Relaxed structures from a DFT study of C on O's site in BeO (P63mc)

They can include metastable forms and reference structures, such as a clean host or a free molecule. Learned potentials proposed many of the starting structures, and made any amorphous part.

A periodic cell (Be52CO51, charge +4), relaxed in r2SCAN with forces of up to 0.32 eV/Å left:
104
Lattice="6.7271 6.991 0 -2.6908 9.3213 0 4.0363 2.3303 8.741" pbc="T T T"
Be 1.375 3.847 0
Be 2.719 6.195 0.007
O 4.046 3.883 1.64
O 0.012 6.204 1.636
O 5.407 6.234 1.643
O -1.339 8.537 1.606
O 1.344 8.544 1.631
O 0.013 10.874 1.609
O 2.701 10.871 1.624
O 5.4 10.855 1.637
O 4.045 13.205 1.619
O 1.346 3.84 1.656
O 2.705 6.201 1.651
O 4.071 8.545 1.655
Be 2.659 7.748 2.137
Be -1.125 9.972 2.115
Be 4.024 10.111 2.123
Be 2.698 12.431 2.149
Be 5.382 12.463 2.131
Be 4.048 14.74 2.149
Be 2.727 3.106 2.166
Be 1.361 5.441 2.169
Be 4.039 5.416 2.171
Be 0.02 7.74 2.159
Be 5.241 7.676 2.163
Be 1.379 10.093 2.151
Be 6.73 10.269 2.161
C 6.803 8.501 3.225
O 7.962 7.836 3.711
O 2.714 3.118 3.832
O 1.34 5.395 3.824
O 4.074 5.474 3.838
O -0.028 7.779 3.811
O 2.655 7.76 3.795
O 5.598 7.878 3.808
O 6.735 9.859 3.803
O 1.303 10.103 3.81
O 4.009 10.107 3.8
O 2.697 12.435 3.822
O 5.388 12.439 3.79
O 4.043 14.755 3.81
Be 2.692 6.204 4.35
Be 3.769 8.638 4.337
Be 2.623 10.908 4.345
Be 5.181 11.035 4.331
Be 4.032 13.217 4.339
Be 1.445 3.896 4.403
Be 4.067 3.901 4.352
Be 5.436 6.136 4.401
Be 1.287 8.548 4.352
Be 0.035 10.934 4.38
Be 6.744 13.205 4.355
Be 5.355 15.457 4.389
Be 5.733 9.101 5.166
O 4.173 8.56 5.896
O 5.431 10.743 5.898
O 2.712 6.219 5.992
O 5.412 6.197 6.01
O 1.375 8.538 5.989
O 9.412 8.533 5.985
O 2.709 10.854 5.985
O 8.094 10.867 6.011
O 4.074 13.175 5.984
O 6.746 13.192 5.992
O 5.39 15.537 5.989
O 4.055 3.876 6.052
O 6.714 8.551 6.164
Be 2.682 3.07 6.514
Be 4.047 5.466 6.505
Be 2.666 7.735 6.547
Be 1.346 10.08 6.538
Be 2.75 12.396 6.493
Be 8.09 12.439 6.546
Be 5.424 12.461 6.541
Be 6.743 14.755 6.542
Be 8.088 7.748 6.557
Be 4.014 10.104 6.572
Be 4.075 14.734 6.556
Be 5.436 7.65 6.681
Be 6.842 10.116 6.675
Be 4.061 3.868 8.208
O 4.054 5.42 8.192
O 6.746 5.422 8.188
O 5.389 7.73 8.246
O 2.72 7.763 8.166
O 8.097 7.759 8.202
O 4.058 10.081 8.166
O 6.758 10.11 8.245
O 9.439 10.092 8.194
O 2.714 12.414 8.174
O 5.401 12.404 8.157
O 8.099 12.424 8.19
O 6.743 14.748 8.176
O 8.086 17.083 8.174
Be 4.051 8.532 8.736
Be 9.438 8.521 8.71
Be 2.698 10.846 8.692
Be 5.392 10.872 8.732
Be 8.098 10.892 8.733
Be 4.071 13.202 8.69
Be 6.742 13.205 8.706
Be 9.428 13.205 8.698
Be 5.407 15.528 8.723
Be 8.079 15.528 8.704

A periodic cell (Be52CO51, charge -1, net moment 1 μB), relaxed in r2SCAN with forces of up to 0.12 eV/Å left:
104
Lattice="6.7271 6.991 0 -2.6908 9.3213 0 4.0363 2.3303 8.741" pbc="T T T"
Be 1.336 3.883 0.002
Be 5.39 6.244 0.019
Be 4.067 8.542 0.019
Be -0.005 10.865 0.007
Be 2.699 10.873 0.006
Be 1.342 13.208 0.004
Be 4.035 13.218 0.005
O 1.342 3.91 1.646
O 0.008 6.207 1.647
O -1.308 8.466 1.641
O 1.349 8.535 1.649
O 0.029 10.85 1.648
O 5.333 10.952 1.641
O 4.019 3.871 1.651
O 2.686 6.215 1.651
O 5.35 6.194 1.663
O 4.004 8.54 1.663
C 6.728 8.543 1.656
O 2.694 10.874 1.653
O 4.017 13.223 1.652
Be 2.653 3.079 2.173
Be 1.346 5.432 2.183
Be 4.023 5.425 2.183
Be 0.017 7.745 2.185
Be 2.688 7.766 2.187
Be -1.352 10.003 2.166
Be 1.353 10.091 2.182
Be 4.05 10.091 2.18
Be 6.641 10.138 2.163
Be 2.681 12.428 2.178
Be 5.365 12.461 2.182
Be 4.026 14.783 2.178
Be 5.374 7.768 2.287
O 2.682 3.097 3.831
O 1.346 5.442 3.837
O 4.026 5.426 3.838
O 0.005 7.757 3.842
O 2.679 7.768 3.842
O 1.353 10.092 3.836
O 4.039 10.097 3.84
O 2.689 12.426 3.831
O 5.377 12.441 3.837
O 4.034 14.763 3.835
O 5.331 7.741 3.913
O 8.103 7.737 3.861
O 6.719 10.138 3.86
Be 6.725 8.543 4.28
Be 1.339 3.884 4.366
Be 4.025 3.874 4.36
Be 2.686 6.215 4.367
Be 5.374 6.202 4.383
Be 1.34 8.544 4.374
Be 4.02 8.546 4.391
Be -0.001 10.865 4.367
Be 2.694 10.87 4.361
Be 5.381 10.882 4.376
Be 4.035 13.213 4.361
Be 6.728 13.202 4.374
Be 5.384 15.53 4.379
O 4.041 3.886 6.004
O 2.687 6.224 6.01
O 5.393 6.21 6.02
O 1.342 8.549 6.025
O 9.426 8.549 6.02
O 4.029 8.55 6.035
O 6.734 8.55 6.005
O 2.693 10.869 6.006
O 5.38 10.881 6.027
O 8.081 10.882 6.02
O 4.049 13.21 6.004
O 6.732 13.205 6.025
O 5.385 15.531 6.032
Be 4.04 5.449 6.534
Be 5.394 7.773 6.542
Be 8.072 7.776 6.548
Be 6.736 10.094 6.547
Be 2.705 12.426 6.528
Be 2.699 3.112 6.557
Be 2.689 7.772 6.562
Be 1.346 10.106 6.559
Be 4.038 10.102 6.56
Be 5.385 12.43 6.559
Be 8.08 12.427 6.561
Be 4.038 14.756 6.561
Be 6.728 14.759 6.563
O 4.044 5.487 8.14
O 2.74 12.412 8.136
O 6.729 5.435 8.207
O 2.688 7.781 8.204
O 5.392 7.776 8.197
O 8.079 7.771 8.204
O 4.047 10.096 8.202
O 6.739 10.1 8.202
O 9.429 10.105 8.189
O 5.396 12.429 8.204
O 8.081 12.43 8.208
O 6.73 14.76 8.21
O 8.075 17.098 8.207
Be 4.11 3.927 8.717
Be 4.043 8.545 8.736
Be 6.734 8.548 8.738
Be 2.697 10.887 8.739
Be 5.393 10.874 8.738
Be 9.429 13.207 8.74

A periodic cell (Be52CO51, charge +3, net moment 1 μB), relaxed in r2SCAN with forces of up to 0.14 eV/Å left:
104
Lattice="6.7271 6.991 0 -2.6908 9.3213 0 4.0363 2.3303 8.741" pbc="T T T"
Be 2.703 6.232 0.002
Be 1.352 8.553 0.002
Be 2.693 10.896 0.004
Be 3.96 8.622 0.091
C 6.164 7.637 1.19
O 5.542 6.342 1.604
O -1.294 8.486 1.637
O 1.341 3.878 1.67
O 4.023 3.91 1.678
O 0.01 6.2 1.656
O 2.704 6.236 1.666
O 1.327 8.551 1.654
O 3.921 8.608 1.719
O -0.049 10.882 1.653
O 2.67 10.913 1.662
O 5.377 10.866 1.656
O 4.03 13.219 1.655
Be 2.675 3.093 2.195
Be 3.895 5.385 2.246
Be 1.346 5.476 2.189
Be 0.032 7.742 2.197
Be 2.61 7.792 2.228
Be -1.258 9.971 2.177
Be 1.344 10.098 2.18
Be 3.988 10.166 2.228
Be 2.691 12.445 2.193
Be 5.375 12.462 2.191
Be 4.141 14.712 2.228
Be 6.714 10.414 2.285
Be 5.062 7.902 2.455
O 1.349 5.451 3.83
O 4.05 5.455 3.842
O -0.002 7.773 3.841
O 8.037 7.772 3.785
O 1.338 10.098 3.825
O 6.721 10.106 3.814
O 5.39 12.432 3.834
O 4.04 14.768 3.833
O 2.706 3.122 3.942
O 2.681 7.779 3.86
O 5.347 7.8 3.921
O 4.029 10.115 3.858
O 2.693 12.447 3.855
Be 4.097 3.918 4.322
Be -0.004 10.81 4.322
Be 1.304 3.938 4.358
Be 2.672 6.246 4.391
Be 5.408 6.221 4.401
Be 1.332 8.544 4.387
Be 6.729 8.561 4.392
Be 2.683 10.877 4.367
Be 5.354 10.896 4.405
Be 4.063 13.213 4.374
Be 6.726 13.224 4.387
Be 5.385 15.526 4.382
Be 3.982 8.585 4.462
Be 2.676 3.095 5.99
O 2.691 6.231 6.02
O 5.404 6.228 6.02
O 9.422 8.535 6.005
O 1.349 8.551 6.026
O 6.746 8.564 6.023
O 2.707 10.861 6.001
O 5.401 10.88 6.033
O 8.077 10.889 6.012
O 4.071 13.216 6.006
O 6.746 13.212 6.031
O 5.389 15.55 6.019
O 4.037 8.55 6.061
O 4.042 3.887 6.164
Be 4.043 5.567 6.52
Be 8.064 7.763 6.544
Be 1.376 10.084 6.53
Be 2.82 12.365 6.495
Be 2.685 7.787 6.578
Be 5.4 7.789 6.57
Be 4.063 10.094 6.57
Be 6.738 10.106 6.575
Be 5.416 12.437 6.567
Be 8.079 12.448 6.57
Be 4.061 14.765 6.558
Be 6.735 14.766 6.559
Be 4.146 3.93 7.984
O 2.764 12.411 8.139
O 6.742 5.442 8.214
O 4.067 5.471 8.176
O 2.702 7.761 8.222
O 5.414 7.776 8.219
O 8.094 7.778 8.21
O 4.069 10.089 8.204
O 6.779 10.11 8.225
O 5.405 12.436 8.219
O 8.097 12.42 8.225
O 6.735 14.77 8.216
O 8.103 17.082 8.183
Be 9.446 8.41 8.624
O 9.616 10.132 8.642
Be 5.41 6.228 8.732
Be 4.054 8.541 8.739
Be 2.742 10.851 8.713
Be 4.063 13.213 8.725
Be 9.431 13.207 8.738
Be 5.388 15.524 8.736
Be 8.091 15.516 8.735

A periodic cell (Be52CO51, charge +2), relaxed in r2SCAN with forces of up to 0.15 eV/Å left:
104
Lattice="6.7271 6.991 0 -2.6908 9.3213 0 4.0363 2.3303 8.741" pbc="T T T"
Be 5.321 10.909 0.088
C 0.389 2.372 1.285
O 1.368 3.652 1.621
O 4.054 3.894 1.642
O 0.009 6.224 1.649
O 5.388 6.265 1.644
O 1.373 8.54 1.629
O -1.336 8.602 1.601
O 4.056 8.571 1.641
O 0.129 10.857 1.614
O 2.707 10.89 1.639
O 4.028 13.28 1.636
O 2.695 6.192 1.65
O 5.259 11.03 1.712
Be -1.211 10.143 2.08
Be 2.793 3.04 2.196
Be 4.04 5.415 2.176
Be 1.337 5.565 2.223
Be 0.016 7.807 2.167
Be 2.677 7.78 2.171
Be 1.408 10.084 2.177
Be 3.999 10.142 2.211
Be 2.72 12.443 2.167
Be 5.338 12.539 2.211
Be 4.054 14.811 2.162
Be 5.162 7.685 2.263
Be 6.454 10.327 2.398
O 8.066 7.822 3.745
O 2.713 3.11 3.824
O 1.357 5.441 3.812
O 0.015 7.791 3.811
O 2.713 7.774 3.815
O 5.4 7.793 3.805
O 1.364 10.098 3.822
O 4.049 10.106 3.845
O 2.718 12.436 3.82
O 5.395 12.465 3.846
O 4.059 14.793 3.806
O 4.059 5.445 3.857
O 6.704 10.155 3.906
Be 4.065 3.847 4.318
Be 2.683 6.242 4.333
Be 5.441 6.236 4.332
Be 0.016 10.872 4.344
Be 5.403 15.57 4.332
Be 1.369 3.896 4.383
Be 1.36 8.555 4.364
Be 4.038 8.57 4.386
Be 6.749 8.574 4.361
Be 2.701 10.871 4.357
Be 5.354 10.923 4.437
Be 4.06 13.236 4.351
Be 6.731 13.235 4.378
O 4.073 3.877 6.012
O 2.723 6.207 6.005
O 5.407 6.21 6.002
O 1.379 8.537 6.009
O 4.064 8.532 6.018
O 6.746 8.54 6.008
O 9.437 8.541 5.993
O 2.718 10.859 5.989
O 5.394 10.883 6.044
O 8.106 10.88 6.022
O 4.078 13.217 5.983
O 6.767 13.21 6.013
O 5.409 15.548 5.987
Be 4.064 5.432 6.122
Be 2.7 3.086 6.516
Be 5.406 7.772 6.545
Be 8.097 7.765 6.536
Be 1.371 10.09 6.526
Be 6.749 10.097 6.549
Be 2.778 12.395 6.475
Be 5.423 12.436 6.548
Be 4.088 14.751 6.52
Be 6.758 14.765 6.539
Be 2.717 7.768 6.558
Be 4.059 10.087 6.554
Be 8.097 12.428 6.562
O 2.803 12.363 8.098
O 6.763 5.422 8.171
O 2.722 7.741 8.207
O 5.406 7.721 8.213
O 8.099 7.761 8.195
O 4.076 10.061 8.199
O 6.774 10.081 8.201
O 9.478 10.073 8.194
O 5.437 12.416 8.185
O 8.113 12.424 8.21
O 6.756 14.759 8.195
O 8.101 17.087 8.181
Be 4.163 3.717 8.457
O 4.044 5.301 8.645
Be 5.494 6.211 8.702
Be 4.058 8.525 8.733
Be 6.762 8.537 8.722
Be 9.443 8.522 8.713
Be 2.741 10.836 8.692
Be 5.421 10.862 8.715
Be 8.112 10.876 8.719
Be 4.114 13.184 8.7
Be 6.751 13.206 8.728
Be 5.424 15.532 8.719
Be 8.091 15.546 8.724
